Calculated properties

[the Boltzmann equation for a metal (on r2SCAN's electron-phonon coupling, with PBEsol's spin-orbit correction)] Ga₂Ni₉W (space group #123): r2SCAN electron mean free path at 300 K, including any spin-orbit correction = 17.8 nm, intrinsic (phonon-limited) resistivity ρ at 300 K = 22.11 μΩ-cm, electrical resistivity of a square nanowire 8 nm wide at 300 K (r2SCAN, with any SOC correction) = 44.6 μΩ-cm, r2SCAN Drude scattering time τ of electrons at 300 K, including any SOC correction = 45.6 fs, maximum-to-minimum directional resistivity ratio from r2SCAN with any spin-orbit coupling correction = 2.24, ρph(300 K) along the best-conducting direction (r2SCAN, SOC-corrected where applicable) = 18.03 μΩ-cm
[r2SCAN+rVV10] BaS₃ (space group #113): density = 3.94 g cm⁻³, E_hull (compound itself excluded from the hull) = -53 meV atom⁻¹, cohesive energy = 4.17 eV atom⁻¹ [observed: density = 3.94 g/cm³]
[r2SCAN] LaLiNdO₆Sb(011) (space group #2): surface formation energy = 1.01 J m⁻²
[PBEsol+DMFT at 600 K with no U on the anions] FeO₆SbTi (space group #102): photon energy at α = 5 × 10⁴ cm⁻¹ for an insulator in DMFT = 1.9 eV, DMFT absorption coefficient at 633 nm = 5.6 per μm, reflectance at a wavelength of 633 nm from dynamical mean-field theory = 20 %, calculated paramagnetic bandgap Eg in the dynamical mean-field theory optics calculation = 1.2 eV, fraction of incident solar energy absorbed by the 200 nm insulating layer in DMFT = 43 %
[r2SCAN] CoMn₂Sn (space group #44): largest atom-resolved magnetic moment = 3.71 μB, μ0M = 0.00 T, absolute spin polarisation at the Fermi level = 0.00 % [observed: CoMn2Sn (F-43m): saturation moment per atom = 0.745 μB (polycrystal, 5 K, SQUID)]
[r2SCAN] NbSe₂Sn (space group #187): spectral bandwidth of optical hyperbolicity = 0.28 eV, chroma C* = 5, CIELAB lightness = 70.2, a* value = 5, b* = -1, smallest eigenvalue of the plasma frequency tensor = 1.96 eV
[r2SCAN+rVV10] zinc-blende AlN: rigidity modulus = 132 GPa, E = 327 GPa [observed: AlN (P63mc): shear modulus = 126 GPa (ceramic, hot-pressed); AlN (hexagonal, P63mc): Young's modulus = 310 GPa]
[r2SCANh, of the electrons alone, at long wavelengths] ordered Mg₀.₈Hg₀.₂S (space group #160): linear birefringence = 0.056, n = 2.076
[derived from Eliashberg theory (on r2SCAN's linear response, with PBEsol's spin-orbit correction)] Ta3AlB8 (space group P6/mmm): thermodynamic critical field Hc at 0 K = 45 mT
[r2SCAN] BPt₈Si₂(401̄) (space group #12): surface formation energy = 1.69 J m⁻²
[r2SCAN] AuBa₆Pt (space group #163): enthalpy of formation = -0.50 eV atom⁻¹
[r2SCAN] Sc3In5 (space group Cmmm): density = 6.54 g cm⁻³, E_hull (compound itself excluded from the hull) = 22 meV atom⁻¹, cohesive energy = 3.48 eV atom⁻¹, total density of states (TDOS) at EF = 0.45 per eV per atom
[r2SCAN] Ag₂GeHgSeTe₃ (space group #8): r2SCAN electron-phonon coupling constant λ at a doping of 0.1 holes per atom = 0.42, Allen–Dynes log-average phonon frequency (0.1 holes/atom, r2SCAN) = 4.8 meV, r2SCAN-based critical temperature for superconductivity in anisotropic theory under p-type doping of 0.1 holes per atom = 0.3 K, superconducting Tc at 0.1 holes/atom (r2SCAN) = 0.3 K
[r2SCAN] D019 Fe₃Ga (space group #194): enthalpy of formation = -0.09 eV atom⁻¹
[r2SCAN] CaNiPd3O8 (space group R-3m): net magnetic moment μ = 0.00 Bohr magnetons per atom
[r2SCAN with independent particles and HSE06's gap, at long wavelengths] B₂O₅Sr₂ (space group #14), gap: HSE06, wavelength: 589, thickness: 500: zero-frequency IPA refractive index n(0) = 1.64, independent-particle birefringence Δn in the long-wavelength limit = 0.069